DFT results

According to PBEsol, the epsilon-SnAg3 (100) surface (thickness t = 4.8 Å) has a work function of 4.4 eV.
According to PBEsol, the Co2Mn (0001) surface in P-3m1 (thickness t = 11.8 Å) (remark: doubtful) has a work function of 5.0 eV.
At the r2SCAN level, the ordered Hf0.5Zr0.5N (010) surface in C2/m (thickness t = 4.8 Å) shows a work function of 3.8 eV.
According to PBEsol, a 2D slab of VHf2Se6 has a work function of 5.5 eV.
At the PBEsol level, the NiRuSi4 (101) surface in P4/mmm (thickness t = 9.5 Å) shows a work function of 5.0 eV.
At the PBEsol level, a thin (110)-oriented layer of CuAl (roughly 8 Å in thickness, outermost Al sites occupied by Ir) shows a work function of 5.1 eV.
According to PBE, the (001) surface of B20 CoSi in P213 (8.8 Å film) has a work function of 4.5 eV. In experiments on CoSi (P213), the work function is 4.87 eV (polycrystal).
According to MS2, a 2D slab of ReSTe in P63mc (layer count 2) (remark: doubtful) has a work function of 3.9 eV.
According to PBEsol, the (001) surface of rock-salt LuBi in Fm-3m (9.2 Å film) has a work function of 3.9 eV.
At the PBEsol level, the L12 Pt3Ti (111) surface in Pm-3m (thickness t = 9.0 Å) shows a work function of 5.3 eV. As measured, it has a work function of 5.02 eV (single crystal, (111) face, ultraviolet photoelectron spectroscopy).
According to PW91, the (001) surface of rock-salt ScN in Fm-3m (13.4 Å film) has a work function of 3.6 eV.
According to PBEsol, the ordered In0.75Ga0.25Te (010) surface in P-1 (thickness t = 13.9 Å) has a work function of 4.1 eV.
According to r²SCAN+SOC, the Mo2WTa (110) surface in Fm-3m (thickness t = 6.7 Å) has a work function of 4.7 eV.
At the PBE level, the Cu2Ca3O4Cl2 (101) surface in I4/mmm (thickness t = 11.5 Å) shows a work function of 5.1 eV.
According to PBEsol, the Cu3Ni2 (001) surface in C2/m (thickness t = 7.9 Å) has a work function of 4.6 eV.
At the RPBE level, a (0001) film of Pt2Ga3 (about 10 Å thick, with In for the outermost Ga) shows a work function of 3.5 eV.
At the LDA level, a 2D slab of TiPbTe3 in R3m (layer count 2) shows a work function of 5.1 eV.
At the LDA level, the VTiSi4 (110) surface in F222 (thickness t = 6.1 Å) shows a work function of 4.5 eV.
According to HSE06, an arsenic-on-tellurium substitution (next to 3 Sb) in a sheet of BiSbSTe2 (12.5% As doping) (remark: doubtful: the k-mesh, or the interpolation on it, may be too coarse) has a work function of 5.4 eV.
At the PBEsol level, the (11-20) surface of Ti4HgPbC2 in P-6m2 (6.3 Å film) shows a work function of 3.7 eV.
At the PBEsol level, the (11-20) surface of HfWC in P3m1 (4.6 Å film) shows a work function of 3.6 eV.
At the PBE level, the rock-salt scandium phosphide (001) surface (thickness t = 8.0 Å) shows a work function of 4.2 eV.
According to PBEsol, the (11-20) surface of CSi3 in R3m (5.1 Å film) has a work function of 5.1 eV.
According to PBEsol, the trigonal tellurium (0001) surface in P3221 (thickness t = 4.0 Å) has a work function of 4.2 eV. Experiment gives Te (P3121) a work function of 4.73 eV (approximate, photoelectric threshold).
According to WC, the (001) surface of B20 PtAl in P213 (7.4 Å film) has a work function of 4.7 eV.
According to r2SCAN, a magnesium-on-antimony substitution (site 4 of 4) in a sheet of Sb4AsTe4Br (12.5% Mg doping) (remark: doubtful) has a work function of 5.5 eV.
According to r²SCAN+rVV10, the FeB-type PtY (010) surface (thickness t = 9.0 Å) has a work function of 3.6 eV.
At the PBE level, a (100) film of CoNi3Si4 (about 8 Å thick (on the ordered crystal's own axes)) shows a work function of 5.0 eV.
According to PBE, the TaTiSi4 (010) surface in Amm2 (thickness t = 5.3 Å) has a work function of 4.7 eV.
According to r2SCAN, the (101) surface of Sc2Co in I4/mcm (4.2 Å film) has a work function of 3.2 eV.
At the PBE+D3(BJ) level, a sheet of BiVC2 in P3m1 (2 layers) (remark: doubtful) shows a work function of 4.3 eV.
At the r²SCAN+rVV10 level, the B19 IrMo (100) surface in Pmma (thickness t = 6.7 Å) shows a work function of 5.0 eV.